- In2Sc2P3F3 (C2, monoclinic), ε_[010] = +1.5%, uniaxial: BEEF-vdW calculated bandgap energy 0.66 eV
- Zn2CaO3 (Immm, orthorhombic): PBEsol+D3(BJ) calculated minimum direct band gap 1.864 eV
- Nb4Ta3C2N5 (R3m, rhombohedral): DFT (r2SCAN) DOS near EF (about ±0.4 eV) 0.366 states/eV per atom
- MgPb4S2Se3 (R-3m, rhombohedral): hybrid DFT (HSE06) calculated bandgap energy 0.81 eV
- BiAsSe3 (P21/m, monoclinic): SCAN+rVV10 atomic volume 26.9 Å3/atom
- Th4N2Sb2SO (C222, orthorhombic): DFT (r2SCAN) average electron effective mass 0.40 mₑ
- Nb2TiC2 (P4/mbm, tetragonal): DFT (r2SCAN) atomic volume 11.6 Å3/atom
- CdI2, atomically thin sheet: DFT (PBEsol) calculated bandgap energy 2.45 eV
- MnB (Cmcm): DFT (PBEsol) DOS near EF (about ±0.2 eV) 0.625 states/eV per atom, average Fermi velocity 2.648 10⁵ m/s, spin polarization P close to the Fermi level 17.82 %, largest single-site spin moment (m_max) 1.592 μB
- Sc3Sn (Pm-3m): DFT (PBEsol) atomic volume 22.0 Å3/atom
- AgLaCa (I4mm, tetragonal), in the CaLaZn lattice: DFT (r2SCAN) DOS near EF (about ±0.2 eV) 1.219 states/eV per atom, average Fermi velocity 3.029 10⁵ m/s
- NbNi2Al (P4/mmm), on the lattice of NbPd2Al: PET-OMat-S (machine-learned potential) G_Hill 50.05 GPa, polycrystalline Young's modulus (Hill) 125.1 GPa, elastic stiffness constant C11 154.4 GPa, elastic stiffness constant C12 60.05 GPa, elastic stiffness constant C13 55.92 GPa, elastic stiffness constant C33 108.6 GPa
- CdSb2 (P-3m1, trigonal): HSEsol calculated bandgap energy 0.00 eV
- Pb3Hf3C4Ge2 (Pmm2, orthorhombic): hybrid DFT (HSE06) (remark: doubtful: it includes the strain energy of another functional's geometry) ΔEf 0.75 eV per atom
- GaAlN2 (P3m1, trigonal), [0001] axis strained by +2.4%, remaining dimensions unchanged: DFT (PBEsol) average electron effective mass 0.22 mₑ
- Ag5Au2 (I4/mmm), -2% biaxial strain in the (100) plane: SevenNet-l3i5 (machine-learned potential) atomic volume 17.8 Å3/atom
- BiAuCa (P63mc, hexagonal), (0001) plane strained biaxially by +3%: PET-MAD-S 1.6 (machine-learned potential) total energy per atom referenced to zero strain 17.31 meV per atom, mean in-plane stress σ∥ (positive = tensile) 3.369 GPa
- InNi2AgSb (P3m1, trigonal): mBEEF ΔEf -0.18 eV per atom
- Pb3PdSr (I4mm, tetragonal): DFT (r2SCAN) mass per unit volume 9.262 g/cm3, average nearest-neighbor distance 2.904 Å, unit-cell edge length a 5.009 Å, cell length c 11.66 Å, avg. 1NN shell distance (Pb site) 2.743 Å
- CdF2 (Pnma, orthorhombic), (010) plane strained biaxially by +2%: BEEF-vdW calculated bandgap energy 3.05 eV; vs measured: unstrained CdF2 (Fm-3m): optical gap = 8.0 eV (reflection spectroscopy)
- C7Si5 (Pm, monoclinic): DFT (r2SCAN) atomic volume 9.4 Å3/atom
- Bi2La (Cmmm, orthorhombic): SevenNet-l3i5 (machine-learned potential) ΔEf -0.74 eV per atom
- Pd2Rh2SbAs (P4mm, tetragonal), ε_[110] = +1%, uniaxial: hybrid DFT (HSE06) calculated bandgap energy 0.00 eV
- CrAs (I41md, tetragonal): PBEsol+SOC DOS near EF (about ±0.2 eV) 1.014 states/eV per atom, largest single-site spin moment (m_max) 2.892 μB, maximum absolute local orbital moment 0.011 μB; vs measured: CrAs (MnP type, Pnma): ordered moment = 1.67 μB (for Cr, double helix)
- AuCl3 (P21/c, monoclinic): HSE06+D3 shortest bond length from Au to its first coordination sphere 2.241 Å, distance from gold to the furthest atom in its first coordination sphere 2.345 Å
- Bi3InSe6 (R-3m), R-3m order with 17% unlike pairs: r2SCAN+D3(BJ) ΔEf -0.49 eV per atom
- Hg5Cu4Mn (P4/mmm, tetragonal), (001) plane strained biaxially by +2.4%: DFT (PBEsol) net magnetization 0.37 Bohr magnetons per atom
- NaLiZnS2 (P3m1), +0.75% biaxial strain in the (0001) plane: rSCAN average electron effective mass 0.23 mₑ
- CdFe2Mn (P4/mmm, tetragonal): DFT (r2SCAN) atomic volume 14.7 Å3/atom
- ZnHg2MgTe4 (P-4m2, tetragonal): DFT (r2SCAN) elastic stiffness constant C13 35.04 GPa, elastic stiffness constant C33 53.80 GPa, elastic stiffness constant C44 21.10 GPa, Voigt-Reuss-Hill Poisson ratio ν_VRH 0.333, polycrystalline P-wave velocity 3.154 km s⁻¹, aggregate shear-wave velocity VS 1.577 km s⁻¹
- HfW3N2 (P4mm): hybrid DFT (HSE06) (remark: without LO-TO splitting) highest-frequency Γ mode without LO–TO splitting 649 cm-1
- NaLi2LaBi2 (P-3m1): optB86b-vdW elastic stiffness constant C33 61.80 GPa, elastic stiffness constant C44 31.06 GPa, Voigt-Reuss-Hill Poisson ratio ν_VRH 0.189, polycrystalline P-wave velocity 3.420 km s⁻¹, aggregate shear-wave velocity VS 2.119 km s⁻¹, Debye temperature from elastic constants 235.7 K